First-principles data

crystal	space group	system	lab value	functional	remark	result
perovskite MgKF3	-	-	bulk modulus = 75 GPa (cubic perovskite, adiabatic)	PBEsol	-	compression modulus 72 GPa
skutterudite Ru4EuSb12	-	-	saturation moment per atom = 0.3647 μB (polycrystal, 2.1 K, magnetisation)	B3LYP	-	net spin moment 0.41 μ_B/atom
EuCd2P2	P-3m1	on the r2SCAN structure	band gap = 1.23 eV (4 K, infrared transmission edge)	HSE06	-	theoretical minimum direct band gap 0.93 eV
B2 CoAl	Pm-3m	-	-	r²SCAN+rVV10	in its own antiferromagnetic order	net spin moment 0.00 μ_B/atom
Bi3TeO9B	P63	-	-	HSE06+D3	-	formation energy -1.47 eV atom⁻¹
chalcopyrite CdGeAs2	I-42d	-	-	OFR2	-	volume 24.8 Å3/atom
AlI3	P21/c	-	volume = 41.17 Å³/atom (diffraction)	r²SCAN+D4	-	volume 42.5 Å3/atom
InSb2S4Cl	C2/m	using the r2SCAN-rVV10 relaxed structure	band gap = 1.8 eV (UV-vis diffuse reflectance)	evGW0	-	theoretical minimum direct band gap 2.50 eV
AgSbO3	Fd-3m	based on the r2SCAN crystal structure	band gap = 2.3 eV (powder, spectroscopic ellipsometry)	mBJ	-	theoretical bandgap 1.75 eV
BGO (Bi4Ge3O12)	-	-	C11 = 115.8 GPa (single crystal, 298 K), C12 = 27 GPa (single crystal, 298 K)	LAK	-	isotropic modulus of rigidity 42.8 GPa; isotropic Young's modulus 104 GPa; Poisson's ratio of a randomly oriented polycrystal 0.213; elastic constant C11 122 GPa; elastic constant C12 29.5 GPa; elastic constant C13 29.5 GPa
Al3SrLiN4	P-1	-	-	revPBE+D3	-	formation energy -1.23 eV atom⁻¹
Pd3P2S8	P-3m1	-	band gap = 2.0 eV (trigonal layered kagome, single crystal, optical transmittance)	HSE06+D3	-	theoretical bandgap 2.60 eV